Computed values

Cs4Zr15C12O6 [P-3, #147] was studied in r2SCAN+rVV10, where its volumetric mass density equals 4.04 g/cm3, its formation energy ΔEcp relative to the most competing phases equals 36 meV/atom, its crystal binding energy relative to isolated atoms equals 7.04 eV atom⁻¹ and its electronic density of states at the Fermi level N(EF) equals 0.16 per eV per atom.

A (31-1) slab of Pd-Pb compound Pd5Pb3 [C2/c, #15] was studied in DFT-r2SCAN, where its work function Φ equals 4.23 eV.

Within DFT-r2SCAN, SrLa2O4 (strontium lanthanum oxide) [Fd-3m, #227] is found to have a modulus of rigidity of 33 GPa and a Young's modulus of elasticity of 88 GPa.

W2Te2SeS [P21/c] was studied in r2SCAN+rVV10, where its cell volume per atom equals 22.6 Å^3/atom.

Ca14Ti13H4O38 [Pm, #6] was studied in r2SCAN+U, where its cell volume per atom equals 11.4 Å^3/atom.

Within r2SCAN+rVV10, Ti4In2C3 (titanium indium carbide) [P63/mmc, #194] is found to have a formation energy of -0.81 eV atom⁻¹.

PdAg3 [Cmmm] was studied in DFT-r2SCAN, where its net magnetic moment μ equals 0.00 μB per atom.

Within DFT-r2SCAN, KCa6O6(O2) [P21/m] is found to have a volumetric mass density of 3.14 g/cm3, a formation energy ΔEcp relative to the most competing phases of 46 meV/atom and a crystal binding energy relative to isolated atoms of 5.12 eV atom⁻¹.

Within r2SCAN+rVV10, HfSb2S5 [R-3m] is found to have a modulus of rigidity of 22 GPa and a Young's modulus of elasticity of 55 GPa.

Within HSE06+D3, CuBTe2 [Pna21, #33] is found to have a theoretical electronic band gap of 1.74 eV.

Within DFT-r2SCAN, the V-Re-Os-Al compound V3Re2Os2Al [I4/mmm, #139] is found to have a cell volume per atom of 13.7 Å^3/atom.

Within DFT-r2SCAN, Mg3Cr2F12 (magnesium chromium fluoride) [P21/c, #14] is found to have a volumetric mass density of 3.46 g/cm3, a formation energy ΔEcp relative to the most competing phases of 36 meV/atom and a crystal binding energy relative to isolated atoms of 4.79 eV atom⁻¹.

CaSi2S5 [C2/m, #12] was studied in DFT-r2SCAN, where its net magnetic moment μ equals 0.00 μB per atom.

Mg11CdZn12O24 [Pm] was studied in DD-r2SCANH with spin-orbit coupling, where its theoretical electronic band gap equals 5.00 eV.

Ga4TeS3 [P63/mmc, #194] was studied in DFT-HSE06, where its cell volume per atom equals 27.0 Å^3/atom.

CaNiO3 [P6322] was studied in r2SCAN+U, where its area-weighted mean surface energy from the Wulff construction equals 1.04 J m⁻², its relative area of the most exposed facet family in the Wulff construction equals 69 %, its flatness of the equilibrium crystal habit equals 1, its elongation of the Wulff shape equals 2.12, its sphericity of the Wulff shape equals 0.86 and its formation energy ΔEf for a 5 nm crystallite equals -1.731 eV atom⁻¹.

A (001) slab of Pd16B3 (palladium boride) [C2/c, #15] was studied in DFT-r2SCAN (remark: on the Pd4B side of (001), C next to Pd, O to B), where its r2SCAN CO2(g) dissociative chemisorption barrier equals 0.62 eV.

Mg11Hg4PdTe16 (magnesium mercury palladium telluride) [I-42m, #121] was studied in HSEsol, where its net magnetic moment μ equals 0.00 μB per atom.

Within DFT-r2SCAN, MgMn4N5 (magnesium manganese nitride) [P1, #1] is found to have a volumetric mass density of 4.70 g/cm3, a formation energy ΔEcp relative to the most competing phases of 179 meV/atom, a crystal binding energy relative to isolated atoms of 4.37 eV atom⁻¹ and an electronic density of states at the Fermi level N(EF) of 0.28 per eV per atom.

Ca2ThMoO4(PO4)2 [I41/amd, #141] was studied in a hybrid's calculation of manganese's light (HSE06 ΔSCF on r2SCAN+U's structure, scaled to measurement), where its luminescence energy of divalent manganese equals 2.3 eV.

AgMgInSe3 (silver magnesium indium selenide) [Cm, #8] was studied in DFT-HSE06, where its valence band complexity factor Nv*K* from HSE06 equals 5.4, its HSE06 hole effective mass along the lightest direction equals 0.28 m_e, its maximum effective mass of holes over all directions with the HSE06 hybrid functional equals 26.67 m_e, its min[E_VB1(k) − E_VB2(k)] for the top two valence bands near the VBM (HSE06) equals 0.40 eV, its assured HSE06 complexity factor for holes equals 4.1 and its assured hole density-of-states effective mass (HSE06) equals 1.87 m_e.

KNaCu2O4 (potassium sodium copper oxide) [Pmmn, #59] was studied in r2SCAN+U, where its volumetric mass density equals 3.53 g/cm3 and its formation energy ΔEcp relative to the most competing phases equals 20 meV/atom.

CdGe3S4 [R-3m, #166] was studied in r2SCAN+rVV10, where its cell volume per atom equals 21.8 Å^3/atom.

Within DFT-r2SCAN, the (11-20) surface of LiHf2ZrRu2Ir3Al2Si [P3m1] is found to have a surface energy of 2.18 J m⁻².